Calculations on LaTi2BiO6 (R32) with WC (remark: doubtful: it includes the strain energy of another functional's geometry) yield a formation energy of -2.7 eV/atom. Calculations on a sheet of MoReS4 (+2.4% biaxial strain in its plane) with GGA-PBE yield a density of states within about 0.2 eV of the Fermi level of 0.543 states/eV per atom, an energy relative to the unstrained cell of 7.050 meV/atom and a mean in-plane stress, positive in tension of 1.367 N/m. With GGA-PBEsol, we obtain for ZrSi3C2Ge2 (Amm2) (at p = 10 GPa) a density of states within about 0.2 eV of the Fermi level of 0.464 states/eV per atom. Calculations on NaLaMoO5 (P4/nmm) with AM05 (remark: doubtful: it includes the strain energy of another functional's geometry) yield a formation energy of -2.4 eV/atom. Calculations on NbWO5 (I4mm) (at p = 2 GPa) with r2SCAN meta-GGA yield a volume of 18 Å³/atom. With PW91, we obtain for AlB2-type ZrB2 (under biaxial strain of -3.6% in the (0001) plane) a lowest optical phonon at the zone centre (negative if imaginary) of 462.0 cm⁻¹. With DFT-LDA, we obtain for NaY2FeO6 (R-3) (+3% [0001] uniaxial strain, lateral dimensions fixed) a largest spin moment on one atom of 2.506 μB. When Fe3Pt (Pm-3m) is measured, the ordered moment is 2.7 μB (for Fe). Calculations on L12 Fe3Pt (Pm-3m) with r2SCAN+rVV10 yield a density of states within about 0.2 eV of the Fermi level of 0.966 states/eV per atom, a spin polarisation near the Fermi level of -74.73 % and a largest spin moment on one atom of 3.060 μB.